At the PBE level, NiFe [Pm$\bar{3}$m, No. 221] (remark: without LO-TO splitting) shows a highest phonon wavenumber at q = 0 (without LO–TO splitting) of 208 cm⁻¹.

At the r2SCAN level, CuInSe$_2$ (copper indium diselenide) [P$\bar{4}$m2, No. 115] (-1% biaxial strain in the (001) plane) shows a lowest zone-center optical phonon frequency (negative if imaginary) of 39.71 cm⁻¹.

According to PET-OMAD-S (machine-learned potential), ScAlN$_2$ [P3m1, No. 156] (-3.6% uniaxial strain along [11-20]) has an energy relative to the unstrained structure of 9.446 meV per atom and a uniaxial stress σ (positive in tension) of -6.908 GPa.

According to PBE, Bi$_3$Sb [Cm, No. 8] has a volume of 35.6 Å3/atom.

Experiment gives unstrained HfO2 (monoclinic, P21/c) a smallest direct gap of 5.61 eV (powder, 300 K, diffuse reflectance). According to HSE06@PBE, HfO2 [P42/nmc] (-1% uniaxial strain along [001]) has a theoretical E$_g$ (direct) of 6.486 eV.

According to PBE+U, RbFeP3O9 [R3] has a volume of 16.7 Å3/atom.

According to PET-OMat-S+D3(BJ) (machine-learned potential), Ga$_5$AlP$_4$As$_2$ [Cm, No. 8] has a bulk modulus B of 77 GPa.

According to PBEsol, Zn$_2$SiO$_4$ (zinc silicate) [Fd$\bar{3}$m, No. 227] has a relative energy vs. the Pbam polymorph of -30.47 meV per atom.